Simulation summary

Within r2SCAN+rVV10+SOC, Ba4CuZn (space group P4/mmm) is found to have a DOS within ~0.2 eV of E_F of 1.067 states/eV per atom.
A (100)-oriented surface of tetragonal C4 Ta2 W1 Zr1 (space group I-4m2, No. 119) (11.2-Å-thick slab) was studied in BEEF-vdW, where its DOS within ~0.2 eV of E_F equals 0.332 states/eV per atom.
Within r2SCAN, a (110)-oriented surface of tetragonal Fe2 Mn2 Ni3 Pd1 (space group P4/mmm, No. 123) (3.7-Å-thick slab) is found to have a magnetic moment per atom of 2.17 μB per atom.
Within BEEF-vdW, HfTiSiGeO8 (space group Imm2) is found to have a volume of 10.4 Å^3/atom.
Within PET-OMat-S (machine-learned potential), a neutral Pd vacancy (VPd) (next to 12 Pd) in rhombohedral Mo1 Pd4 (space group R-3m, No. 166) (supercell of 35 atoms, under palladium-rich conditions) is found to have a defect formation energy of 1.31 eV.
monoclinic C2 Cr1 Fe1 Na6 O14 Si2 (space group Pm, No. 6) was studied in PBEsol (remark: not the ground state), where its magnetic moment per atom equals 0.31 μB per atom.
A (100)-oriented surface of tetragonal Fe1 Pt3 (space group I4/mmm, No. 139) (3.9-Å-thick slab) was studied in PBEsol, where its magnetic moment per atom equals 1.11 μB per atom.
A Li-on-Nb substitution (LiNb) in cubic Laves phase NbCo₂ (sublattice concentration 1/8) was studied in PBEsol (remark: doubtful), where its total magnetization of the cell equals 1.888 μB and its largest atomic spin magnetic moment equals 0.122 μB.
A (010)-oriented surface of orthorhombic bismuth selenoiodide (space group Pnma, No. 62) (8.5-Å-thick slab) was studied in r2SCAN, where its conduction band minimum below the vacuum level equals 3.92 eV. Experiment gives BiSeI (Pnma) an electron affinity of 4.1 eV (film, UPS ionisation energy minus the measured optical gap).
A two-dimensional (2D) nanosheet of orthorhombic Al1 Ga1 S3 (space group Cmc2₁, No. 36) (2L) was studied in r2SCAN+D3(BJ), where its hole effective mass (harmonic mean over directions) equals 1.733 m_e.
tetragonal Ag2 Al1 Pd2 (space group I4/mmm, No. 139) was studied in PBEsol, where its incompressibility equals 148 GPa.
The (100) surface of Y2RhSn (space group P21/m) (17.4 Å film) was studied in HSE06 (remark: doubtful: it includes the strain energy of another functional's geometry), where its surface energy per unit area equals 1.08 J/m2.